Computed values

cerium monosilicide [Pnma] by GGA-PBE -> unit-cell edge length a 8.180 Å, cell parameter along the b axis 3.889 Å, unit-cell edge length c 5.852 Å, crystallographic density Dx 6.002 g/cc, average nearest-neighbour interatomic distance 2.755 Å, minimum first-shell coordination distance d_min of Ce 3.035 Å [experiment: a = 8.301, b = 3.966, c = 5.965 Å (295 K, neutron powder diffraction, on the paper's own axes), density = 5.67 g/cm³ (X-ray density)]